PBEsol run on W2MoO9 (tungsten molybdenum oxide) (Cmmm), biaxial ε∥ = +4.5%, (001) plane finished: maximum distance from O to its first-shell neighbors = 1.976 Å, lattice strain Δd/d0 of the (001) planes = -0.496 %
PET-OMat-S (machine-learned potential) run on CuCo2CrO4 (copper cobalt chromium oxide) (C2/m), biaxial ε∥ = -1%, (001) plane finished: volume per atom = 10.4 Å^3/atom
PBEsol run on AlZrN2 (aluminum zirconium nitride) (P-3m1) finished: volume per atom = 10.4 Å^3/atom
r2SCAN run on ordered CdS0.5Se0.5 (P-4m2) finished: volume per atom = 27.1 Å^3/atom
PBE run on Pt2Ti2SiGe (P-4m2), biaxial ε∥ = -0.8%, (001) plane finished: length of lattice vector a = 4.166 Å, unit-cell edge length c = 12.01 Å, theoretical density = 9.343 g cm⁻³, average nearest-neighbor distance ⟨dNN⟩ = 2.558 Å, d_min(Pt–first shell) = 2.536 Å, maximum distance from Pt to its first-shell neighbors = 2.600 Å
PBEsol run on CaMgPt6O8 (calcium magnesium platinum oxide) (Pm-3), biaxial ε∥ = +2%, (110) plane (remark: doubtful) finished: electronic density of states near the Fermi level (within about 0.4 eV) = 0.238 states/eV per atom
PBE run on GeTi2O6 (C222) finished: volume per atom = 19.2 Å^3/atom
LAK run on ordered Si0.5Sn0.5 (P3m1), biaxial ε∥ = +1%, (11-20) plane finished: electronic density of states near the Fermi level (within about 0.2 eV) = 0.129 states/eV per atom
PBE run on HfWTe8 (P422), -0.75% biaxial strain in the (001) plane finished: electronic density of states near the Fermi level (within about 0.2 eV) = 0.299 states/eV per atom, elastic strain energy = 0.969 meV atom⁻¹, mean in-plane normal stress in the tension-positive convention = -0.687 GPa
PBEsol run on AuIn2 (P-3m1) finished: theoretical density = 10.55 g cm⁻³, average nearest-neighbor distance ⟨dNN⟩ = 2.814 Å, length of lattice vector a = 3.502 Å, unit-cell edge length c = 6.321 Å, average Au-site bond length (6 nearest neighbors) = 2.814 Å [expt.: AuIn2 (Fm-3m): density = 10.3 g/cm³]
PBEsol run on ZnMgSi2O6 (Cm), under uniaxial strain of +1% in the [010] direction finished: me* = 0.38 m0
PBEsol run on fluorite-type Sn2Pt finished: volume per atom = 22.4 Å^3/atom [expt.: volume = 22.25 Å³/atom (diffraction)]
LDA run on HfZrO4 (I41/a) finished: volume per atom = 10.7 Å^3/atom
PBEsol run on AlGaNP (Pmm2), biaxial ε∥ = -2%, (001) plane finished: maximum distance from Ga to its first-shell neighbors = 2.262 Å, lattice strain Δd/d0 of the (001) planes = 2.267 %
LDA run on Al5P3As2 (R3m) (remark: doubtful: it includes the strain energy of another functional's geometry) finished: ΔEf = -0.55 eV/atom
PBE run on BaSrZr2O6 (barium strontium zirconium oxide) (Amm2) (remark: doubtful) finished: hole eff. mass (directional harmonic avg.) = 1.248 m0